First-principles data

Task: estimate the r2SCAN result for CaCoZn3 (space group Pm-3m) (at 15 GPa).
Answer: cell volume per atom 16.3 Å³/atom

Task: estimate the HSE06 result for rhombohedral ordered Sc0.25Al0.75N (space group R3m, #160) (-2.25% biaxial strain in the (11-20) plane).
Answer: c-axis lattice parameter 30.73 Å, mass per unit volume 3.424 g/cc, mean distance to the closest neighbouring atom 1.883 Å, shortest bond length from Sc to its first coordination sphere 1.985 Å, d_max from Sc to its first coordination shell 2.104 Å and strain along the (11-20) plane normal 1.563 %

Q: What does r2SCAN give for tetragonal BiUTe (space group P4/nmm, #129) (+3% biaxial strain in the (001) plane)?
A: The magnetic moment per atom is 0.93 μ_B/atom.
Experiment gives unstrained BiUTe (P4/nmm) a saturation moment per atom of 0.7333 μB (single crystal, along c, 2 K, VSM magnetisation against field).

Q: What does MACE-MPA-0 (machine-learned potential) give for Rb2Al2PbSn (space group P4mm) (+2.25% shear strain between [110] and [001])?
A: The strain energy is 0.495 meV/atom and the stress in shear is 0.208 GPa.

Q: What does PBEsol give for hexagonal MgCaGe (space group P-62m, #189) (+0.8% uniaxial strain along [0001])?
A: The strain energy is 0.373 meV/atom and the applied uniaxial stress (σ > 0 for tension) is 0.743 GPa.

Q: What does PET-OMat-S (machine-learned potential) give for orthorhombic InGd3Mg2 (space group Cmmm, #65)?
A: The E_f is -0.26 eV/atom.

Task: estimate the PBEsol result for tetragonal Zn2Ir2La (space group I4/mmm, #139) (+1.8% shear strain between [100] and [001]).
Answer: density of states N(E) averaged over approximately EF ± 0.2 eV 0.448 states/eV per atom, strain energy 0.190 meV/atom and stress in shear 0.253 GPa

Task: estimate the MVS result for LiBa2PtO6 (space group I4/mmm).
Answer: density of states N(E) averaged over approximately EF ± 0.4 eV 0.779 states/eV per atom

Q: What does PBEsol give for trigonal Mg3Hg3SSe5 (space group P3m1, #156) (remark: without LO-TO splitting)?
A: The top zone-centre optical mode is 303 cm^-1.

Q: What does rigid-ion Morse (force field) give for K2NiF4-type calcium orthogermanate (+1.5% biaxial strain in the (100) plane)?
A: The cell volume per atom is 11.9 Å³/atom.
When unstrained Ca2GeO4 (Pnma) is measured, the volume is 14.46 Å³/atom (295 K, diffraction).

Q: What does r2SCAN give for tetragonal SnCr7 (space group I4/mmm, #139) (remark: doubtful)?
A: The min. optical phonon freq. at Γ (imag. as negative) is 147.2 cm^-1.

Task: estimate the rVV10 result for monoclinic Pd6Hf4CdMg3 (space group Pm, #6).
Answer: E_f -0.46 eV/atom